{"formula": "ordered AlP0.4As0.6", "sg": "#8", "xc": "hybrid DFT (HSE06)", "calculated energy gap [eV]": 2.08}
{"formula": "Cu2AuZn3", "sg": "#123", "xc": "hybrid DFT (HSE06)", "calculated energy gap [eV]": 0.00}
{"formula": "RuRh", "sg": "#59", "xc": "HISS", "calculated energy gap [eV]": 0.00}
{"formula": "Zn3Ga2O6", "sg": "R3m", "xc": "hybrid DFT (HSE06)", "calculated energy gap [eV]": 2.80}
{"formula": "FePTe", "sg": "P21/c", "xc": "B1WC", "calculated energy gap [eV]": 1.93}
{"formula": "HgSnS", "sg": "#31", "xc": "hybrid DFT (HSE06)", "calculated energy gap [eV]": 0.46}
{"formula": "boron triiodide (BI3)", "sg": "#176", "case": "at 4 GPa", "xc": "HSE06+D3", "calculated energy gap [eV]": 3.08}
{"formula": "K3Bi3Te2SSe3", "sg": "#8", "xc": "hybrid DFT (HSE06)", "calculated energy gap [eV]": 1.67}
{"formula": "Lu2InSe", "sg": "R-3m", "case": "on the lattice of Sc2InSe", "xc": "hybrid DFT (HSE06)", "calculated energy gap [eV]": 0.00}
{"formula": "Hf2TiGeC4", "sg": "#156", "case": "with the lattice vectors of Hf2TiSiC4", "xc": "hybrid DFT (HSE06)", "calculated energy gap [eV]": 1.62}
{"formula": "CaLa2SiN", "sg": "#123", "xc": "HISS", "calculated energy gap [eV]": 0.00}
{"formula": "NbSe2", "sg": "P63/mmc", "case": "on the lattice of CuSe2", "xc": "r2SCAN+SOC", "calculated energy gap [eV]": 0.00, "observed": "unstrained NbSe2 (P63/mmc): band gap = 0 eV (a metal, no gap)"}
{"formula": "ordered Mn2Ga0.5Al0.5", "sg": "#65", "case": "(001)-plane biaxial strain: -3.6%, cell clamped out of plane", "xc": "DFT (r2SCAN)", "calculated energy gap [eV]": 0.00}
{"formula": "MgCd2ZnSe4", "sg": "#6", "case": "at 2 GPa", "xc": "GW (G₀W₀@r2SCAN)", "calculated energy gap [eV]": 2.42}
{"formula": "ScInAl2N4", "sg": "#12", "case": "(001)-plane biaxial strain: +1%", "xc": "hybrid DFT (HSE06)", "calculated energy gap [eV]": 3.15}
{"formula": "CaHe2TiF6", "sg": "#225", "xc": "hybrid DFT (HSE06)", "calculated energy gap [eV]": 7.13}
{"formula": "ordered InCl0.4Br0.6", "sg": "#12", "xc": "DD-r2SCANH", "calculated energy gap [eV]": 2.22}
{"formula": "Ga7AsSb6", "sg": "#160", "case": "with the lattice vectors of In7AsSb6", "xc": "hybrid DFT (HSE06)", "calculated energy gap [eV]": 0.00}
{"formula": "Na3InI6", "sg": "R-3", "xc": "TASK", "calculated energy gap [eV]": 2.61}
{"formula": "B4NAs2Sb", "sg": "#121", "case": "at 0.5 GPa", "xc": "N12-SX", "calculated energy gap [eV]": 1.82}
{"formula": "In5GaP5Sb", "sg": "#25", "xc": "hybrid DFT (HSE06)", "calculated energy gap [eV]": 0.75}
{"formula": "Ag4Ge2S4TeSe", "sg": "#8", "xc": "GW (G₀W₀@HSE06)", "calculated energy gap [eV]": 1.67}
{"formula": "cadmium metastannate (CdSnO3)", "sg": "#11", "case": "-2.25% uniaxial deformation along [010]", "xc": "HSE12", "calculated energy gap [eV]": 2.91, "observed": "unstrained CdSnO3 (Pnma): optical gap = 3.0 eV (at an unstated temperature)"}
{"formula": "Lu2VAsO8", "sg": "#119", "xc": "hybrid DFT (HSE06)", "calculated energy gap [eV]": 5.05}